Computed values

MACE-MPA-0 (machine-learned potential) predicts that hexagonal ZnP2 (zinc diphosphide) (P63/mmc) has a GH of 10.10 GPa, an aggregate Young's modulus Y (VRH) of 28.39 GPa, a c11 of 91.39 GPa, a c12 of 46.47 GPa, a c13 of 24.26 GPa and a c33 of 79.66 GPa. In the lab, ZnP2 (P41212) shows a shear modulus of 39.3 GPa (single crystal, ultrasonic velocities).
DFT (PBEsol) predicts that monoclinic Na4SiCN4 (C2/m) has a GH of 18.70 GPa, an aggregate Young's modulus Y (VRH) of 48.70 GPa, a Hill-averaged Poisson ratio of 0.302, an aggregate compressional wave velocity VP of 5.478 km/s and a polycrystalline shear wave velocity of 2.917 km/s.
EAM (force field) predicts that cubic TaNiCo4 (F-43m) has a GH of 65.27 GPa, an aggregate Young's modulus Y (VRH) of 174.5 GPa, a c11 of 241.8 GPa, a c12 of 146.1 GPa, a c44 of 80.37 GPa and a maximum zone-centre phonon frequency ω_max of the modelled cell of 467.9 1/cm.
PET-OMat-S (machine-learned potential) predicts that cubic MgZrIrCu (F-43m) has a GH of 40.53 GPa, an aggregate Young's modulus Y (VRH) of 110.3 GPa, a c11 of 161.5 GPa, a c12 of 117.8 GPa, a c44 of 61.26 GPa and a Hill-averaged Poisson ratio of 0.361.